As1 Ba1 Fe2 P1 in I4mm, tetragonal, K at the Ba position (K_{Ba}), 1-in-5 replacement by r2SCAN → density of states within about 0.4 eV of the Fermi energy 0.695 states/eV per atom
Sn2SSe3 in Pc, sheet, 2 layers by HSE06@PBE → calculated lowest direct band-gap energy E_dir 1.556 eV
Ge2 Sb1 Sc1 Te5 in P3m1, trigonal, neutral Sc-site vacancy (V_{Sc}), 36 atoms per supercell, pure elements as reference by SevenNet-0 (machine-learned potential) (remark: doubtful: it includes the strain energy of another functional's geometry) → defect formation energy 3.79 eV
As2 Mg1 P4 Zn2 in P-42m, tetragonal by LDA → density of states within about 0.4 eV of the Fermi energy 0.264 states/eV per atom
Al1 In1 N2 in R-3m, rhombohedral by r2SCAN → volume per atom 10.4 Å³ per atom
As2 In3 Sb1 in P1, triclinic, Mg at the In position (Mg_{In}) (site 4 of 6), 1-in-12 replacement by PBEsol → calculated electronic gap between occupied and empty levels 0.000 eV
Mo3 Se5 Te1, free-standing 2D crystal by HSE06@PBE → calculated E_gap 1.86 eV
polar orthorhombic zirconium(IV) oxide (100), 8.0 Å thin film by PBEsol (remark: doubtful: it includes the strain energy of another functional's geometry) → surface energy 1.43 J m-2; vs expt.: ZrO2 (monoclinic, P21/c): mean surface energy 2.9 J/m² (surface enthalpy, hydrated surface, averaged over facets, calorimetry on nanoparticles)
Cs1 Mn1 Sb1 in P4/nmm, tetragonal, neutral Sb-site vacancy (V_{Sb}), 24 atoms per supercell, pure elements as reference by r2SCAN (remark: doubtful: it includes the strain energy of another functional's geometry) → defect formation energy 3.35 eV
bcc wolfram by SevenNet-l3i5 (machine-learned potential) → volume per atom 16.2 Å³ per atom; vs expt.: volume 15.85 Å³/atom (diffraction)
AlN (aluminium nitride) in Fm-3m, cubic, (110) surface plane, 12.9 Å thin film by r2SCAN → IP 4.75 eV; vs expt.: AlN (P63mc): ionisation energy 9.5 eV (air-exposed epitaxial film, unchanged after sputter and anneal, synchrotron ARUPS)
LaIn3, (111) film, about 8 Å thick, with Pb for the outermost In by rev-vdW-DF2 → WF 3.80 eV
Ge2 Ir1 Pt1 (100) in Pmn2_1, orthorhombic, 9.1 Å thin film by LDA → density of states within about 0.2 eV of the Fermi energy 0.495 states/eV per atom
In (indium metal) in Fm-3m, cubic by PBEsol → calculated E_gap 0.00 eV; vs expt.: In (I4/mmm): band gap 0 eV (a metal, no gap)
zinc-blende aluminum monophosphide, As at the P position (As_{P}), 1-in-16 replacement by PBEsol → ΔE_sub 0.32 eV
Mg1 Se2 Zn1 (110) in P4/mmm, tetragonal, 13.6 Å thin film by PBE (remark: doubtful) → density of states within about 0.2 eV of the Fermi energy 0.090 states/eV per atom